| Formula | Space group | Method | Result | experiment |
|---|---|---|---|---|
| Tl2TiF6 | P-3m1 | DFT (r2SCAN) | shear modulus 11 GPa; Young's modulus 30 GPa | - |
| CaF2 | P42/mnm | hybrid DFT (HSE06) | calculated least direct gap 8.93 eV; density 2.69 g/cm³ | CaF2 (Fm-3m): smallest direct gap 12.1 eV (far-UV reflectance); CaF2 (cubic, Fm-3m): density 3.18 g/cm³ (293 K) |